CsLiZnSe2 in I-4m2; PET-OMat-S (machine-learned potential); V/N: 27 Å³/atom
H4 S1 Y2 in R-3m; r2SCAN (remark: without LO-TO splitting); highest-frequency Γ mode without LO–TO splitting: 1262 cm⁻¹
Ba1 O12 Sr1 Ta4 in P2/m; PBEsol; Hill-averaged shear modulus G_H: 62.28 GPa; polycrystalline Young's modulus (Hill): 161.1 GPa; highest Gamma-point phonon wavenumber of the calculated cell: 836.3 cm⁻¹; ν (Hill average): 0.293; v_L (polycrystal): 5.220 km s⁻¹; polycrystalline transverse sound velocity: 2.823 km s⁻¹
Ti3Au2NiGaAl2 in Amm2, on the lattice of Ti3Rh2NiGaAl2; BLYP; average DOS within approximately ±0.2 eV of the Fermi level: 0.739 states/eV per atom
C1 N1 Ti2 Zr2 in Cmmm; OFR2; average DOS within approximately ±0.4 eV of the Fermi level: 0.569 states/eV per atom; energy of mixing ΔE_mix (reference states: Zr4CN and Ti4CN, both in space group Cmmm): 5.549 meV per atom
ordered Rb0.5K0.5O in C2/c, [001] axis strained uniaxially by +2.25%; PBEsol; lowest zone-center optical phonon frequency (negative if imaginary): 65.34 cm⁻¹
Ir1 Li1 Si1 Zr1 in F-43m; LDA; V/N: 14 Å³/atom
InAl7N5As2P in Pm; PBEsol; v_L (polycrystal): 6.907 km s⁻¹; polycrystalline transverse sound velocity: 3.682 km s⁻¹; θ_D^el: 500.1 K
Lu2 Ni2 Te1 in P-6m2; HSE06; average DOS within approximately ±0.2 eV of the Fermi level: 0.707 states/eV per atom
Al2 Ba2 Ga2 S3 Se5 in P1; PET-OMat-S (machine-learned potential); bulk modulus B: 26 GPa
ordered ZnS0.6Te0.4 in C2; HSE06; a-axis length: 12.74 Å; lattice parameter b: 5.710 Å; lattice parameter c: 9.024 Å; volumetric mass density: 4.848 g cm⁻³; average distance from each atom to its closest neighbor: 2.418 Å; angle between the a and c axes of the conventional cell: 134.9 degrees
Al2 As1 In2 P1 Sb2 in Cm; PBEsol; bulk modulus B: 56 GPa
LaSc2Ga3 in P4/mmm, -1.6% biaxial strain in the (001) plane; PBEsol; average DOS within approximately ±0.2 eV of the Fermi level: 0.504 states/eV per atom; total energy per atom referenced to zero strain: 3.216 meV per atom; average in-plane normal stress (+ tensile, − compressive): -1.549 GPa
Mg1 Pd2 Sc3 in P4/mmm; MS1; enthalpy of formation: -0.7 eV per atom
Al2Ir in C2/m; r2SCAN+SOC; average DOS within approximately ±0.2 eV of the Fermi level: 0.343 states/eV per atom
HfZrNi4 in F-43m; vdW-DF; enthalpy of formation: -0.4 eV per atom
Ag3PS4 in Pmn21, -1% biaxial strain in the (100) plane; r2SCAN; V/N: 21 Å³/atom; vs measured: unstrained Ag3PS4 (Pmn21): volume = 21.32 Å³/atom (diffraction)
white tin (tin), under biaxial strain of +2% in the (110) plane, other dimensions fixed; GFN1-xTB (tight binding); lowest zone-center optical phonon frequency (negative if imaginary): -55.99 cm⁻¹
ordered IrIn0.5Al0.5 in P4/mmm; MS-PBEl; enthalpy of formation: -0.5 eV per atom
H1 Se2 Ta1 in R3m, in the TaS2H lattice; DSH; calculated electronic band gap: 2.0 eV
Ga2SbAs in R3m, 4 + 4 superlattice; r2SCAN; direction-averaged lattice contribution to the thermal conductivity at 300 K: 18.64 W/m-K; κ_L perpendicular to c at 300 K: 20.87 W/m-K; lattice thermal conductivity in the c direction at 300 K: 14.17 W/m-K; isotropic average of the lattice thermal conductivity tensor at 300 K in the absence of isotopic disorder: 19.01 W/m-K
Ag1 Ni2 Sn2 in P3m1; r2SCAN; V/N: 17 Å³/atom
strontium hafnate in Cmcm; DD-r2SCANH; calculated electronic band gap: 6.7 eV; vs measured: SrHfO3 (cubic perovskite, Pm-3m): band gap = 6.1 eV
Al2 Ba1 Ga2 O8 Sr1 in P-3, +1% (0001) biaxial strain; HSE06; calculated minimum vertical band gap: 5.309 eV
C2 Si1 V3 in P63/mmc; r2SCAN; volumetric mass density: 5.426 g cm⁻³; average distance from each atom to its closest neighbor: 2.112 Å; a-axis length: 2.922 Å; lattice parameter c: 16.96 Å; first-shell ⟨d⟩ at the V site: 2.045 Å
As2 Nb1 Si2 Ti1 in P4mm; PBEsol; V/N: 16 Å³/atom
Ti4FeNi in P4/mmm; PET-OMat-S (machine-learned potential) (remark: without LO-TO splitting); highest-frequency Γ mode without LO–TO splitting: 329 cm⁻¹
Cu3 W1 in P63/mmc; vdW-DF3-opt2; enthalpy of formation: 0.4 eV per atom
Hf2Zr2CN3 in P4mm; PBEsol; V/N: 12 Å³/atom
Cu1 Rh2 Sc1 in P4/mmm; HSE06; average DOS within approximately ±0.2 eV of the Fermi level: 0.754 states/eV per atom; avg. Fermi velocity v_F: 3.796 10⁵ m/s; Hill-averaged shear modulus G_H: 58.42 GPa; polycrystalline Young's modulus (Hill): 157.1 GPa; C11: 220.3 GPa; C12: 131.3 GPa
Ag4Ge2Te5S in Cm; PBEsol; enthalpy of formation: 0.0 eV per atom
SrCaAuSb in F-43m; LDA; V/N: 26 Å³/atom